Computed values

GaBAsSb (11-20) surface (R3m), 5.8-Å-thick slab
functional: PET-MAD-S 1.6 (machine-learned potential)
surface formation energy: 0.84 J/m²

W-Re compound W4Re3 (I4mm), Ta-on-W substitution (site 2 of 4), 12.5% Ta substitution
functional: DFT-LDA
density of states within about 0.4 eV of the Fermi energy: 0.768 states/eV per atom

Hf2ZrC3 (P-3m1), (10-10) surface, 11.4 Å film
functional: DFT (PBE)
workfunction: 3.82 eV

Cs2HgGeCl6 (Amm2), neutral interstitial Hg, pure-element reservoirs, 30-atom supercell
functional: SevenNet-l3i5 (machine-learned potential)
formation enthalpy: 1.18 eV

AlBNSb (R3m)
functional: DFT-LDA
calculated energy gap: 0.00 eV

In2SeS (Pmn21), (100) surface, 6.1 Å film
functional: PET-OMat-S (machine-learned potential)
surface formation energy: 0.49 J/m²

SnGe4C (P3m1), In-on-Sn substitution, 1-in-4 replacement
functional: DFT (PBE)
density of states within about 0.4 eV of the Fermi energy: 0.181 states/eV per atom

Ga2InAsSb2 (P3m1)
functional: DFT (PBEsol)
calculated energy gap: 0.00 eV

Ta2V (Fmmm), (001) surface, 19.9 Å film
functional: DFT (PBEsol)
density of states within about 0.2 eV of the Fermi energy: 1.372 states/eV per atom

cubic perovskite lithium barium fluoride, neutral interstitial F, calculated in a cell of 40 atoms
functional: HSE06+D3(BJ)-ATM
calculated largest Eg near the Fermi energy: 5.170 eV
calculated energy of the lowest unoccupied state relative to the highest occupied state: 2.648 eV
net μ_spin per cell: 1 Bohr magnetons
largest atomic spin magnetic moment: 0.496 Bohr magnetons
experimental value: undoped LiBaF3 (Pm-3m): optical gap = 10.08 eV (single crystal, VUV absorption edge)

TiHfCN (11-20) surface (R3m), 6.3-Å-thick slab
functional: vdW-DF-cx
density of states within about 0.2 eV of the Fermi energy: 0.441 states/eV per atom

Pt3Se4S2 (R3), sheet, 1 layer
functional: r2SCAN+D3(BJ)-ATM
formation enthalpy: -0.40 eV per atom

InGa2SbAs2 (P3m1), neutral H interstitial, calculated in a cell of 24 atoms
functional: DFT (PBEsol)
largest atomic shift in the host crystal: 0.476 angstrom

Au-In-Sn compound Au2In3Sn (R3m)
functional: DFT (PBEsol)
unit cell dimension a: 4.639 angstrom
unit cell dimension c: 22.85 angstrom
volumetric mass density: 10.03 g cm⁻³
mean distance to the closest neighbouring atom: 2.832 angstrom
minimum distance between any two atoms: 2.819 angstrom

TiSSe, sheet
functional: DFT (PBEsol)
remark: doubtful
valence band maximum below the vacuum level: 6.22 eV

Nb-W compound NbW4 (I4/mmm), (110) surface plane, 4.5-Å-thick slab
functional: DFT (PBEsol)
surface formation energy: 3.30 J/m²